orthorhombic Al$_3$NbRu$_4$ in Cmmm was studied in r²SCAN, where its calculated density equals 8.627 g cm⁻³ and its mean nearest-neighbour (NN) spacing equals 2.614 angstrom.

Within HSE, Ba3WO6 in Fm-3m (at 10 GPa) is found to have a calculated minimum direct energy gap of 4.161 eV and a direction-averaged hole mass m$_h$ (harmonic mean) of 0.714 m0.

orthorhombic MnPt$_2$Zr in Pmmm (-0.5% biaxial strain in the (001) plane) was studied in GGA-PBEsol (remark: not the ground state), where its atomic volume equals 15.3 Å^3/atom.

Within GGA-PBEsol, tetragonal Ni$_2$Ta$_3$ in I4/mmm (remark: without LO-TO splitting) is found to have a highest phonon wavenumber at q = 0 (without LO–TO splitting) of 221 cm-1.

Within r²SCAN, tetragonal OTi$_2$ in P4$_2$/mnm is found to have a calculated density of 5.059 g cm⁻³, a mean nearest-neighbour (NN) spacing of 2.024 angstrom, a length of lattice vector a of 4.955 angstrom, a c lattice constant of 2.987 angstrom and a mean distance between the titanium site and the 3 closest atoms of 2.076 angstrom. Experimentally, OTi2 (hexagonal, P-3m1) has a density of 5 g/cm³ (X-ray density).

Within WC, rhombohedral Hg$_3$Te$_5$Zn$_2$ in R$\bar{3}$m (remark: doubtful: the k-mesh, or the interpolation on it, may be too coarse) is found to have a near-Fermi-level density of states (DOS, window half-width ≈ 0.2 eV) of 0.478 states/eV per atom.

kappa-phase FeMo$_4$Zr$_9$ was studied in GGA-PBE, where its maximum spin magnetic moment on a single atom equals 0.000 Bohr magnetons.

Within SevenNet-0 (machine-learned potential), monoclinic HgPb$_2$S$_5$Sn$_2$ in Cm (Cm order with 50% unlike pairs) is found to have an atomic volume of 26.6 Å^3/atom.

Li2MgCl2Br2 in Cmmm was studied in GGA-PBEsol, where its bulk modulus equals 25 GPa.

Within r²SCAN, Rh2O3(II)-type Fe2O3 in Pbcn (-1.5% biaxial strain in the (100) plane) is found to have an atomic volume of 9.9 Å^3/atom. When unstrained Fe2O3 (R-3c) is measured, the volume is 10.06 Å³/atom (diffraction).

Within PET-OMat-S (machine-learned potential), orthorhombic C$_2$V$_5$Zn in Immm (remark: without LO-TO splitting) is found to have a highest phonon wavenumber at q = 0 (without LO–TO splitting) of 627 cm-1.

monoclinic Ca$_3$O$_{12}$Sr in C2 was studied in SevenNet-l3i5 (machine-learned potential), where its G$_{VRH}$ equals 23.27 GPa, its VRH-averaged elastic modulus E equals 62.57 GPa, its Poisson's ratio (Voigt–Reuss–Hill average) equals 0.345, its isotropic aggregate V$_P$ equals 5.656 km/s, its isotropic aggregate V$_S$ equals 2.753 km/s and its θ$_D$ from elastic constants equals 386.6 K.